formula & symmetry & system & method & remark & result & observed \\
\hline
BaSi6N8O & Imm2 & at 9 GPa & HSE06+BSE & - & binding energy E$_b$ of the lowest-energy direct exciton 0.624 eV; real part of the complex refractive index at 589 nm with excitonic effects 2.101 & - \\
B$_3$Ca$_5$FO$_9$ & Cm & under 4 GPa & HSE06+BSE & - & binding energy E$_b$ of the lowest-energy direct exciton 0.896 eV; real part of the complex refractive index at 589 nm with excitonic effects 1.755 & - \\
α-nitrogen (N) & - & under 1.5 GPa & HSE06+BSE & - & binding energy E$_b$ of the lowest-energy direct exciton 5.638 eV; real part of the complex refractive index at 589 nm with excitonic effects 1.453 & N2 (Pa-3): refractive index 1.252 (film, at 670 nm, 19 K, two-angle laser interferometry) \\
zirconium germanate (ZrGeO$_4$) & I4$_1$/a & - & HSE06+BSE & - & binding energy E$_b$ of the lowest-energy direct exciton 0.493 eV; lowest dipole-allowed exciton energy 5.451 eV; real part of the complex refractive index at 589 nm with excitonic effects 2.189 & - \\
F$_4$O$_2$Rb$_2$Te & I4/m & - & HSE06+BSE & - & binding energy E$_b$ of the lowest-energy direct exciton 3.186 eV; lowest dipole-allowed exciton energy 2.739 eV & - \\
SrHfO3 & Imma & - & G0W0+BSE & - & binding energy E$_b$ of the lowest-energy direct exciton 0.527 eV; real part of the complex refractive index at 589 nm with excitonic effects 2.092 & - \\
Li2ScF5 & Immm & at 6 GPa & HSE06+BSE & - & binding energy E$_b$ of the lowest-energy direct exciton 2.960 eV; lowest dipole-allowed exciton energy 5.932 eV; real part of the complex refractive index at 589 nm with excitonic effects 1.503 & - \\
LuO$_8$PSbY & I-4m2 & - & HSE06+BSE & doubtful & binding energy E$_b$ of the lowest-energy direct exciton 0.896 eV; lowest dipole-allowed exciton energy 4.091 eV; real part of the complex refractive index at 589 nm with excitonic effects 1.877 & - \\
C$_2$CsN$_2$Rb & Pmm2 & - & HSE06+BSE & - & binding energy E$_b$ of the lowest-energy direct exciton 3.130 eV; lowest dipole-allowed exciton energy 3.741 eV; real part of the complex refractive index at 589 nm with excitonic effects 1.575 & - \\
Rb2BeO2 & I4/mmm & on the lattice of K2BeO2 & G0W0+BSE & - & binding energy E$_b$ of the lowest-energy direct exciton 0.865 eV; real part of the complex refractive index at 589 nm with excitonic effects 1.696 & - \\
H$_2$O$_6$Sb$_2$Zr & P-3m1 & - & HSE06+BSE & - & binding energy E$_b$ of the lowest-energy direct exciton 0.951 eV; lowest dipole-allowed exciton energy 4.303 eV; real part of the complex refractive index at 589 nm with excitonic effects 1.979 & - \\
tetragonal YNbO4 & I41/a & - & HSE06+BSE & - & binding energy E$_b$ of the lowest-energy direct exciton 0.949 eV; lowest dipole-allowed exciton energy 5.013 eV; real part of the complex refractive index at 589 nm with excitonic effects 2.191 & - \\
barium thioaluminate (BaAl$_2$S$_4$) & Ama2 & - & HSE06+BSE & - & binding energy E$_b$ of the lowest-energy direct exciton 0.676 eV; real part of the complex refractive index at 589 nm with excitonic effects 2.279 & - \\
LiLuSi2O6 & R-3 & - & HSE06+BSE & doubtful & binding energy E$_b$ of the lowest-energy direct exciton 1.538 eV; lowest dipole-allowed exciton energy 5.275 eV; real part of the complex refractive index at 589 nm with excitonic effects 1.869 & - \\
Y6WO12 & R-3 & -2.4% uniaxial strain along [0001] & HSE06+BSE & - & binding energy E$_b$ of the lowest-energy direct exciton 1.103 eV; lowest dipole-allowed exciton energy 4.034 eV; real part of the complex refractive index at 589 nm with excitonic effects 2.163 & - \\
RbLiZrF6 & P312 & on the lattice of RbLiTiF6 & G0W0+BSE & - & binding energy E$_b$ of the lowest-energy direct exciton 3.761 eV; lowest dipole-allowed exciton energy 8.165 eV; real part of the complex refractive index at 589 nm with excitonic effects 1.466 & - \\